formula	space group	system	method	remark	ΔE$_f$ [eV atom⁻¹]	measured
MoSeTe	-	sheet	PBE+D3(BJ)	-	-0.33	-
monoclinic InGa$_3$As$_2$P$_2$	Pm	-	PBEsol	-	-0.28	-
orthorhombic TaWMo$_2$P$_4$	Pmm2	-	PBEsol	doubtful: it includes the strain energy of another functional's geometry	-0.75	-
tetragonal BaAl$_4$	I4/mmm	-	AM05	doubtful: it includes the strain energy of another functional's geometry	-0.21	formation enthalpy -28 kcal/mol, or -0.243 eV/atom (298 K)
fluorite hafnium oxide	-	-	MACE-MPA-0+D3(BJ) (machine-learned potential)	-	-3.75	HfO2 (phase not stated): formation enthalpy -1140 kJ/mol (298 K)
NbWMo6	Pmmm	2 + 2 superlattice	PET-OMAD-S (machine-learned potential)	-	-0.04	-
monoclinic platinum diarsenide (PtAs$_2$)	C2/c	-	PBEsol	-	-0.34	PtAs2 (Pa-3): formation enthalpy -176 kJ/mol (give or take 0.051, at 298 K, from decomposition pressures by torsion effusion)
PbSnSSe	P4/mmm	-	PET-OMat-S (machine-learned potential)	-	-0.47	-
InGaS2	-	sheet	r²SCAN+D3(BJ)	-	-0.70	-
trigonal Ti$_4$Ta$_2$AlCrC$_4$	P$\bar{3}$m1	2/2 superlattice	PBE	doubtful: it includes the strain energy of another functional's geometry	-0.65	-
trigonal In$_2$AlAs$_3$	P3m1	-	LAK	doubtful: it includes the strain energy of another functional's geometry	-0.45	-
orthorhombic In$_2$Ga$_2$P$_2$SbAs	Pmm2	3/3 superlattice	PBE	-	-0.21	-
trigonal InBPSb	P3m1	-	PET-MAD-S 1.6 (machine-learned potential)	-	0.03	-
tetragonal cesium tetrafluoroaluminate (CsAlF$_4$)	I$\bar{4}$m2	-	rSCAN	doubtful: it includes the strain energy of another functional's geometry	-3.55	-
MoSe2	-	sheet	LDA	-	-0.69	-
tetragonal Sc$_2$AlN$_3$	I4/mmm	-	PBE	doubtful: it includes the strain energy of another functional's geometry	-1.58	-
tetragonal MoWGe$_2$Si$_2$	P4mm	2/2 superlattice	TPSS	doubtful: it includes the strain energy of another functional's geometry	-0.28	-
In3PAsSb	Imm2	-	PBEsol	-	-0.13	-
monoclinic PtPdTe$_2$S$_2$	Pm	-	PBE+D3(BJ)	-	-0.37	-
trigonal Ti$_2$NbVCr$_2$N$_6$	P$\bar{3}$m1	2/2 superlattice	PET-OMat-S (machine-learned potential)	-	-1.06	-
orthorhombic Cd$_3$STe$_2$	Imm2	-	PET-OMAD-S+D3(BJ) (machine-learned potential)	-	-0.39	-
SnGeSi4	I-4m2	1 + 1 superlattice	PBEsol	-	0.09	-
trigonal CoNiAsP	P3m1	3/3 superlattice	PBEsol	doubtful: it includes the strain energy of another functional's geometry	-0.41	-
monoclinic CdHg$_2$Zn$_3$S$_6$	Cm	-	MACE-MPA-0 (machine-learned potential)	-	-0.53	-